formula	space group	system	theory	remark	result	measured
CuAlO₂	I4̄2d	-	SevenNet-l3i5 (machine-learned potential)	-	lowest optical phonon at the zone centre (negative if imaginary) -89.33 cm⁻¹	-
ZnPb4SSe4	I4mm	-	PET-MAD-S 1.6 (machine-learned potential)	without LO-TO splitting	top optical phonon 232 cm⁻¹	-
NaH₄N₃C₃O₄	P1̄	+1% uniaxial strain along [001]	r2SCAN+D3(BJ)	-	computed band gap 5.08 eV	unstrained NaH4N3C3O4 (P-1): optical gap 5.06 eV (powder, UV/Vis absorption edge)
ZnSnO2	P4mm	-	MACE-MPA-0+D3(BJ) (machine-learned potential)	without LO-TO splitting	top optical phonon 532 cm⁻¹	-
AgCuIn2	Pmm2	-	r2SCAN	-	volume 19.3 Å³ per atom	-
Lu₂ZnS₄	Fd3̄m	-	PBE	-	volume 22.7 Å³ per atom	-
Co₆Al₂C	P4/mmm	-	MACE-MPA-0 (machine-learned potential)	-	energy of formation -0.23 eV per atom	-
Mg₂AsH	P4/mmm	-	PET-OMAD-S (machine-learned potential)	-	bulk modulus 57 GPa	-
VHfCN	R3m	-	PBEsol	-	density of states within about 0.2 eV of the Fermi level 0.438 states/eV per atom; mean Fermi velocity 4.107 10⁵ m/s	-
FeNbS₄	P6̄m2	-	PBE	-	density of states within about 0.2 eV of the Fermi level 0.683 states/eV per atom; spin polarisation near the Fermi level -18.07 %; largest spin moment on one atom 1.754 μB	-
B1 RbH	-	-3% biaxial strain in the (001) plane	MACE-MPA-0 (machine-learned potential)	-	volume 25.7 Å³ per atom	unstrained RbH (Fm-3m): volume 27.50 Å³/atom (diffraction)
Ni₃Sn₃Sb	Cm	+0.5% biaxial strain in the (100) plane	vdW-DF-C09	-	density of states within about 0.2 eV of the Fermi level 0.442 states/eV per atom; energy relative to the unstrained cell 0.503 meV/atom; mean in-plane stress, positive in tension 0.865 GPa	-
VSSe	-	two-dimensional crystal	MACE-MPA-0 (machine-learned potential)	-	mean in-plane Young's modulus of the sheet 87.59 N/m	-
Ni₃Cu₃Sn₂	Pmm2	-	PBE	-	volume 13.7 Å³ per atom	-
CuNb₂MoCo₈	P4̄m2	-	MACE-MPA-0 (machine-learned potential)	-	elastic constant C44 86.78 GPa; Poisson's ratio (Hill average) 0.332; longitudinal speed of sound in a polycrystal 5.798 km/s; transverse speed of sound in a polycrystal 2.908 km/s; elastic Debye temperature 420.8 K	-
AlB2-type YB₂	P6/mmm	-	TPSS	-	computed band gap 0.00 eV	band gap 0 eV (metallic, no gap)